Calculated properties

r2SCAN gives tetragonal RbZn4As2P (P4/mmm) a volume per atom of 21.7 A^3/atom.
the Bethe-Salpeter equation (on r²SCAN's bands) gives trigonal SnB2O3F2 (P31m) (gap: G0W0) a BSE-calculated electron–hole binding energy of the lowest-lying spin-singlet exciton of 0.923 eV, an E(first bright exciton) − E(S1) of 0.000 meV, a total oscillator strength f_tot of the first bright exciton of 9.64 per nm³, an oscillator strength of the first bright exciton along its strongest polarization direction of 14.5 per nm³ and a singlet–triplet energy gap ΔEST of 1431.1 meV.
r²SCAN+rVV10, from the optical spectrum predicts that Co2Se2ICl (Pmm2) has a ħω_p (Drude) of 1.65 eV.
Experiment gives KClO3 (P21/m) a band gap of 8.0 eV (reflection and photoemission yield spectra). HSE06 predicts that monoclinic KClO3 (P21/m) has a theoretical bandgap of 7.13 eV.
r²SCAN+rVV10 gives InBi (I4/mmm) a formation energy per atom of 0.07 eV/atom.
HSE06+D3 predicts that K2MgH4 (I4/mmm) has a theoretical bandgap of 4.69 eV.
r2SCAN gives tetragonal NaZn2Ga2 (I4/mmm) a density of 5.18 g/cm^3, an energy of cohesion of 2.03 eV/atom and a N(EF) of 0.40 per eV per atom.
PBEsol predicts that monoclinic HgZr(AsO4)2 (C2/m) has a mean frequency-normalised phonon line width from PBEsol at 300 K of 4.0 %, a lattice thermal conductivity along the least conductive direction at 300 K (BTE, PBEsol) of 1.09 W/m·K, a lattice thermal conductivity anisotropy κ_max/κ_min at 300 K (PBEsol, BTE) of 2.74, a lattice thermal conductivity along the most conductive direction at 300 K from the Boltzmann transport equation with PBEsol of 2.97 W/m·K, a mean free path at which the normalised cumulative κph reaches 0.5 at 300 K in PBEsol BTE calculations of 5.6 nm and an orientation-averaged κph at 300 K with all elements monoisotopic, from PBEsol Boltzmann transport of 2.04 W/m·K.